Calculated properties

Nb1 Ta1 W2 (P2/m), -2% (001) biaxial strain / PBEsol / average volume per atom 16.2 Å3/atom
Au2HgSi (P-6m2), at 0.5 GPa / LDA / average volume per atom 18.9 Å3/atom
Al3Ga2PAs4 (R3m) / PBE+D3(BJ) / average volume per atom 22.4 Å3/atom
Pt1 Rh1 W6 (P4/mmm), +1% (001) biaxial strain / PBEsol / average volume per atom 15.4 Å3/atom
Ba2 O6 Ti1 Zr1 (Fm-3m) / PBEsol / average volume per atom 13.5 Å3/atom
barium germanate (BaGeO3) (P63/mmc) / MACE-MPA-0 (machine-learned potential) / average volume per atom 14.5 Å3/atom
Cd1 Mn2 Te3 (P3m1), uniaxial [0001] strain of +1% / PBE / average volume per atom 25.6 Å3/atom
6H-lead iodide (P3m1) / r2SCAN+rVV10 / average volume per atom 42.4 Å3/atom; vs lab value: volume 41.84 Å³/atom (diffraction)
CsCl-type CoSi (Pm-3m) / PBE / average volume per atom 10.9 Å3/atom
CsCl-type ZrRu / PBE / average volume per atom 17.4 Å3/atom; vs lab value: volume 17.21 Å³/atom (diffraction)
Fe3AlH (Pm-3m) / PBEsol / average volume per atom 9.6 Å3/atom
Ag1 Na2 O2 Tl1 (I4mm) / MACE-MPA-0+D3(BJ) (machine-learned potential) / average volume per atom 17.4 Å3/atom
Nb4 Ru5 Ti1 (P4/mmm) / LDA / average volume per atom 15.0 Å3/atom
TiO2 (P3221) / rSCAN / average volume per atom 19.7 Å3/atom; vs lab value: TiO2 (P42/mnm): volume 10.41 Å³/atom (diffraction)
HgTe (F-43m) / AM05 / average volume per atom 35.0 Å3/atom; vs lab value: volume 34.01 Å³/atom (diffraction)
C2 Si1 Ta1 (P3m1), P3m1 ordering, 25% unlike pairs / PBEsol / average volume per atom 12.1 Å3/atom